Simulation summary

crystal & space group & system & theory & remark & calculated lowest direct band-gap energy E_dir [eV] & observed \\
\hline
hexagonal Br₂PPbSc & P6̄m2 & at 4.5 GPa & r2SCAN+rVV10 & - & 1.020 & - \\
monoclinic HfO2 & P21/c & - & HSE06 & - & 5.716 & smallest direct gap 5.61 eV (monoclinic, powder, 300 K, diffuse reflectance) \\
trigonal GaAl₂P₃ (gallium aluminum phosphide) & P3m1 & (112̄0) plane strained biaxially by -1% & r2SCAN & - & 2.497 & - \\
SnGe3O8 & C2/m & +1% biaxial strain in the (001) plane & r2SCAN & - & 1.333 & - \\
MgS & P63mc & - & HSE06 & - & 4.563 & - \\
Al3PAs2 & P3m1 & at 1 GPa & revPBE+D3 & - & 2.271 & - \\
tetragonal ordered YGa₀.₅In₀.₅N₂ & I4̄m2 & - & HSEsol & - & 2.561 & - \\
trigonal PbSSeZn & P3m1 & - & GW (G0W0@PBE) & - & 2.223 & - \\
monoclinic Sc₃In₃AlN₇ (scandium indium aluminum nitride) & Cm & +3% biaxial strain parallel to (001), zero out-of-plane strain & PBEsol & - & 1.288 & - \\
cubic KBiZr₂O₆ (potassium bismuth zirconium oxide) & Fm3̄m & - & LAK & - & 1.331 & - \\
cubic BaCaMgO₆Te & F4̄3m & - & HSE06@PBE & - & 4.161 & - \\
CO2 & Ima2 & +2% biaxial strain in the (010) plane & PBE & - & 6.895 & - \\
trigonal H₂Mg₄O₅ & P3̄m1 & - & HSE06@PBE & - & 6.155 & - \\
SiGe5N8 & Pm & -3% biaxial strain in the (010) plane, other dimensions held & TPSS & - & 3.223 & - \\
orthorhombic Li₄O₈SeTe & Amm2 & +3% biaxial strain parallel to (001), zero out-of-plane strain & HSE06@PBE & - & 4.441 & - \\
CdPbS2 & P3m1 & on the lattice of CdHgS2 & B3LYP & - & 2.853 & - \\
tetragonal ordered Sn₀.₂₅Si₀.₇₅ & P4̄m2 & (110) plane strained biaxially by -1% & PBE & - & 0.417 & - \\
trigonal KAgBr₂ (potassium silver bromide) & P3̄m1 & - & r2SCAN & - & 2.925 & - \\
tetragonal ordered Ba₀.₅Sr₀.₅HfO₃ & P4/mmm & (001) plane strained biaxially by +1% & HSE06@PBE & - & 5.612 & - \\
orthorhombic ordered W₀.₅Mo₀.₅S₀.₅Te₁.₅ & Pmc2₁ & (001) plane strained biaxially by +2% & HSE06@PBE & doubtful: the step to a band edge, which was taken from another method's bands, may not hold here & 1.244 & - \\
rhombohedral BiSb₃SeTe₅ & R3m & uniaxially strained by +1.5% along [11̄00] & RPBE+D3 & doubtful: the gap is so narrow that the bands may be crossed or inverted & 0.100 & - \\
baddeleyite (zirconia) & - & - & HSE06 & - & 5.270 & smallest direct gap 5.3 eV (monoclinic, electron energy loss spectroscopy) \\
CaH₄O₄Zn & - & 2D slab, under an in-plane biaxial strain of +0.5% & GLLB-SC & - & 6.998 & - \\
tetragonal In₂AlAs₃ (indium aluminum arsenide) & I4̄m2 & - & HSE06@PBE & - & 0.979 & - \\